compound  space group  system  experimental value  functional  remark  result
trigonal TiPt₂Se₆ (titanium platinum selenide)  P3̄m1  +2.4% [11̄00] uniaxial strain  -  PBE+D3(BJ)  -  density of states within about 0.2 eV of the Fermi level 0.289 states/eV per atom; energy relative to the unstrained cell 4.236 meV/atom; uniaxial stress, positive in tension 2.765 GPa
tetragonal Mo-Ga compound MoGa  P4/mmm  under 3 GPa  -  PBEsol  -  density of states within about 0.2 eV of the Fermi level 0.904 states/eV per atom; mean Fermi velocity 5.596 10⁵ m/s
trigonal Hf-Nb compound Hf₄Nb  P3̄m1  under 2 GPa  -  LDA  -  density of states within about 0.2 eV of the Fermi level 0.917 states/eV per atom
hexagonal ZrMoN₂ (zirconium molybdenum nitride)  P6̄m2  -  -  SCAN  -  density of states within about 0.2 eV of the Fermi level 0.200 states/eV per atom; mean Fermi velocity 2.277 10⁵ m/s
hexagonal ordered Ba₀.₅Sr₀.₅TiS₃  P6̄m2  -  -  PBE  doubtful  density of states within about 0.2 eV of the Fermi level 0.222 states/eV per atom
fcc Co  -  -  Co (cubic close-packed (fcc), nanocrystalline, Fm-3m): ordered moment = 1.8 μB (film, 21.6 nm, for Co, 300 K, SQUID magnetometry)  r2SCAN  -  density of states within about 0.2 eV of the Fermi level 0.649 states/eV per atom; mean Fermi velocity 5.397 10⁵ m/s; spin polarisation near the Fermi level -60.71 %; largest spin moment on one atom 1.909 μB
Mn3Pt3Ni2  P4mm  -  -  rSCAN  not the ground state  density of states within about 0.2 eV of the Fermi level 0.414 states/eV per atom; spin polarisation near the Fermi level -12.65 %; largest spin moment on one atom 3.876 μB
trigonal Ga₂Al₂N₃As  P3m1  +2% [112̄0] uniaxial strain  -  PBE  -  density of states within about 0.2 eV of the Fermi level 0.133 states/eV per atom; energy relative to the unstrained cell 3.286 meV/atom; uniaxial stress, positive in tension 3.614 GPa
trigonal Cd₃Se₂Te  P3̄m1  -  -  PBE  -  density of states within about 0.2 eV of the Fermi level 0.234 states/eV per atom; shear modulus (Hill average) 23.48 GPa; Young's modulus (Hill average) 61.74 GPa; elastic constant C11 84.05 GPa; elastic constant C12 41.42 GPa; elastic constant C13 40.90 GPa
Zr2AlC MAX phase  P63/mmc  +1% uniaxial strain along [0001]  -  LDA  -  density of states within about 0.2 eV of the Fermi level 0.352 states/eV per atom
ZrTaC2  R-3m  -  -  AM05  -  density of states within about 0.2 eV of the Fermi level 0.281 states/eV per atom; mean Fermi velocity 7.286 10⁵ m/s
rhombohedral BiFeS₃ (bismuth iron sulfide)  R3m  under 4 GPa  -  PBEsol  -  density of states within about 0.2 eV of the Fermi level 0.638 states/eV per atom; spin polarisation near the Fermi level -33.46 %; largest spin moment on one atom 1.416 μB
orthorhombic Si₄CGe₃  Amm2  uniaxial strain ∥ [010]: +1%, transverse dimensions constant  -  revPBE  -  density of states within about 0.2 eV of the Fermi level 0.114 states/eV per atom
hexagonal TaP (tantalum phosphide)  P6̄m2  -  -  r2SCAN  -  density of states within about 0.2 eV of the Fermi level 0.140 states/eV per atom
SnSi3C2Ge2  Amm2  -  -  MS2  -  density of states within about 0.2 eV of the Fermi level 0.198 states/eV per atom
tetragonal Sc-Ta-Pd compound ScTaPd₆  P4/mmm  -  -  PW91  doubtful  density of states within about 0.2 eV of the Fermi level 0.240 states/eV per atom
hexagonal WZrS₄ (tungsten zirconium sulfide)  P6̄m2  with the lattice vectors of WMoS₄  -  LDA (VWN)  doubtful  density of states within about 0.2 eV of the Fermi level 0.209 states/eV per atom
orthorhombic TiWO₅ (titanium tungsten oxide)  Amm2  (010) in-plane biaxial strain of -1.2%  -  r2SCAN  -  density of states within about 0.2 eV of the Fermi level 0.050 states/eV per atom; energy relative to the unstrained cell 5.786 meV/atom; mean in-plane stress, positive in tension -6.138 GPa
Sr3Zr3In2N2  P-4m2  +1.2% biaxial strain in the (001) plane  -  PBE  -  density of states within about 0.2 eV of the Fermi level 0.582 states/eV per atom
monoclinic PtPdNi₂Si₄ (platinum palladium nickel silicide)  Pm  +0.75% [010] uniaxial strain  -  PBEsol  -  density of states within about 0.2 eV of the Fermi level 0.237 states/eV per atom; energy relative to the unstrained cell 0.227 meV/atom; uniaxial stress, positive in tension 0.886 GPa
monoclinic ordered Hf₀.₅Zr₀.₂₅Ti₀.₂₅Si  Pm  shear strain of +2.25% between the [010] and [001] directions  -  PBE  -  density of states within about 0.2 eV of the Fermi level 0.255 states/eV per atom
cubic PtGe (platinum germanide)  F4̄3m  under 4 GPa  -  vdW-DF-C09  -  density of states within about 0.2 eV of the Fermi level 0.421 states/eV per atom; mean Fermi velocity 9.512 10⁵ m/s; elastic constant C11 123.0 GPa; elastic constant C12 138.3 GPa; elastic constant C44 -25.52 GPa
B2 CoAl  Pm3̄m  -  -  LDA+SOC  -  density of states within about 0.2 eV of the Fermi level 0.410 states/eV per atom; mean Fermi velocity 2.976 10⁵ m/s
tetragonal CaOsO₂Se  P4/mmm  under 9 GPa  -  r2SCAN  doubtful  density of states within about 0.2 eV of the Fermi level 0.424 states/eV per atom
hexagonal NbN (niobium nitride)  P6₃mc  -  -  optB86b-vdW  -  density of states within about 0.2 eV of the Fermi level 0.294 states/eV per atom; mean Fermi velocity 3.044 10⁵ m/s; energy relative to the P63/mmc (form 1) structure 245.1 meV/atom
4H-Au  P63/mmc  -1.5% uniaxial strain along [0001]  -  RPBE  doubtful: the k-mesh, or the interpolation on it, may be too coarse  density of states within about 0.2 eV of the Fermi level 0.293 states/eV per atom
GaAs (gallium arsenide)  -  isolated sheet  -  PBE+D3  doubtful  density of states within about 0.2 eV of the Fermi level 0.117 states/eV per atom
orthorhombic Ti-Pd-Cu compound Ti₂PdCu  Pmm2  -  -  PBEsol  -  density of states within about 0.2 eV of the Fermi level 1.057 states/eV per atom; mean Fermi velocity 2.502 10⁵ m/s
Ge2BiGaTe5  R3m  at 3 GPa  -  rev-vdW-DF2  -  density of states within about 0.2 eV of the Fermi level 0.310 states/eV per atom
orthorhombic MgSiO₂I₂  Pmm2  -  -  PBE+D3(BJ)  -  density of states within about 0.2 eV of the Fermi level 0.196 states/eV per atom
CrSi2  I4/mmm  -  -  PBEsol  doubtful  density of states within about 0.2 eV of the Fermi level 0.104 states/eV per atom
trigonal CuInO₂ (copper indium oxide)  P3m1  uniaxial strain ∥ [0001]: +3%, transverse dimensions constant  -  PBE+D3(BJ)  -  density of states within about 0.2 eV of the Fermi level 0.458 states/eV per atom; mean Fermi velocity 1.794 10⁵ m/s; energy relative to the unstrained cell 3.972 meV/atom; uniaxial stress, positive in tension 2.852 GPa